DFT results

compound	symmetry	system	method	remark	result	experiment
H4PbNCl3	R3, No. 146	-	DD-RSH-CAM	-	calculated band gap 4.5 eV	-
Ga2BNP2	Cm, No. 8	-	HSE06	-	cell volume per atom 14 A^3/atom	-
CdHgZnS3	P3m1, No. 156	-	vdW-DF-cx	-	calculated band gap 0.5 eV	-
InGa2AlSb4	Amm2, No. 38	-3% biaxial strain in the (100) plane	MACE-MPA-0 (machine-learned potential)	-	lowest ω_opt(Γ) (< 0 if imaginary) 37.67 cm-1	-
LaRh2NiB	P4/mmm, No. 123	-	PBEsol	-	cell volume per atom 14 A^3/atom	-
TeS2	R-3m	+1.2% uniaxial strain along [11-20]	r2SCAN+D3(BJ)	-	elastic strain energy 0.948 meV/atom; uniaxial stress (+ tensile, − compressive) 1.055 GPa	-
Zn2GeSiN4	Pm, No. 6	-	PBEsol	-	cell volume per atom 11 A^3/atom	-
Cs4TlI4Cl	I4, No. 79	+1.6% uniaxial strain along [100], other dimensions held	PET-OMAD-S (machine-learned potential)	-	elastic strain energy 0.858 meV/atom; uniaxial stress (+ tensile, − compressive) 0.329 GPa	-
Cu2SnTe3	Imm2	+1.6% biaxial strain in the (001) plane	PET-MAD-S 1.6 (machine-learned potential)	-	lowest ω_opt(Γ) (< 0 if imaginary) 48.88 cm-1	-
Zn2AuCu	P4/mmm, No. 123	-	r2SCAN	-	electronic density of states near the Fermi level (within about 0.2 eV) 0.233 states/eV per atom; average Fermi velocity 12.76 10⁵ m/s; unscreened plasma energy averaged over polarisation directions 8.963 eV; ab-plane unscreened plasma frequency 9.056 eV; ωp ∥ c 8.773 eV; ⟨ρλ⟩ (orientational average) 8.440 10⁻¹⁶ Ω m²	-
r-BN	-	at 3 GPa	HSE06	-	calculated band gap 5.2 eV	BN (3-layer polytype, R3m) at ambient pressure: optical gap 5.95 eV (8 K, micro-photoluminescence)
D019 TiAl3	-	-	HSE06	-	formation enthalpy -0.4 eV per atom	TiAl3 (DO22, I4/mmm): formation enthalpy -146.4 kJ/mol (298 K)
Li2GeS3	Cc	-	r2SCAN	-	formation enthalpy -1.0 eV per atom	-
Co2In2Ge	P-3m1	-	PBEsol	-	lowest ω_opt(Γ) (< 0 if imaginary) 135.1 cm-1	-
Hf2ZnN	R-3m, No. 166	-	PET-MAD-S 1.6 (machine-learned potential)	-	K0 133 GPa	-
ZnSiAs2	Pna2_1, No. 33	-	r2SCAN	-	relative permittivity εr (electronic contribution, averaged over directions) 10.66; orientationally averaged refractive index in the long-wavelength limit 3.265	ZnSiAs2 (I-42d): electronic permittivity 10.475 (along c); ZnSiAs2 (chalcopyrite, I-42d): refractive index 3.19 (at 10600 nm)
PdCuPO	P4/nmm, No. 129	-	PBEsol	-	elastic stiffness constant C33 134.2 GPa; elastic stiffness constant C44 12.55 GPa; Voigt-Reuss-Hill Poisson ratio ν_VRH 0.412; vL (polycrystal) 4.940 km/s; polycrystalline transverse sound velocity 1.911 km/s; Debye temperature from elastic wave velocities 260.5 K	-
Sr4GeTeI2	P2/m, No. 10	-3% uniaxial strain along [100]	PBEsol	-	cell volume per atom 37 A^3/atom	-
ZnTe	F-43m, No. 216	+1.5% shear strain between [001] and [110]	PBEsol	-	elastic strain energy 0.623 meV/atom; stress in shear 0.484 GPa	-
ordered MgSe0.5Te0.5	P3m1, No. 156	+4.5% shear strain between [0001] and [1-100]	PBEsol	without LO-TO splitting	highest Γ-point phonon frequency 292 cm-1	-
Ti2C	P4_2/mnm, No. 136	-	PBEsol	-	cell volume per atom 13 A^3/atom	-
Cd2ZnF6	P-3m1, No. 164	-	PBEsol	doubtful	harmonic mean of the directional hole effective masses 2.127 m0	-
RbLiZnF6	P312, No. 149	+0.75% uniaxial strain along [0001]	HSE06	-	calculated band gap 0.0 eV	-
Re4S4Te3Se	R3m	+1% biaxial strain in the (0001) plane	rSCAN	doubtful: the gap is so narrow that the bands may be crossed or inverted	calculated band gap 0.1 eV	-
Ni2Ag2Zn	I4/mmm	-	PET-OMat-S (machine-learned potential)	-	lowest ω_opt(Γ) (< 0 if imaginary) 90.81 cm-1	-
GeS2	P2_1, No. 4	-	HSE06	-	mean nearest-neighbour (NN) distance of germanium for a coordination number of 4 2.232 Å	-
cubic perovskite CsMgCl3	Pm-3m	-	BEEF-vdW	-	average electron effective mass 0.37 m0	-
Cs2SeI4	I4/mmm, No. 139	-	r2SCAN	-	unit cell dimension a 8.456 Å; cell parameter along the c axis 10.35 Å; mass per unit volume 3.827 g/cc; average nearest-neighbor distance 3.155 Å; shortest bond length from Cs to its first coordination sphere 3.956 Å; longest Cs bond length in the first coordination shell 3.956 Å	-
AlZr	P-3m1	-	PBEsol	-	calculated band gap 0.0 eV	AlZr (Cmcm): band gap 0 eV (metallic, no gap)
Ba2SH2	P-3m1	at 1.5 GPa	DD-r2SCANH	-	calculated band gap 3.9 eV	-
LaYMo2N6	Amm2	-0.75% biaxial strain in the (010) plane	PBEsol	without LO-TO splitting	highest Γ-point phonon frequency 929 cm-1	-
anti-CdI2-type Ti2O	P-3m1	+1.5% shear strain between [11-20] and [1-100]	PBEsol	-	calculated band gap 0.0 eV	-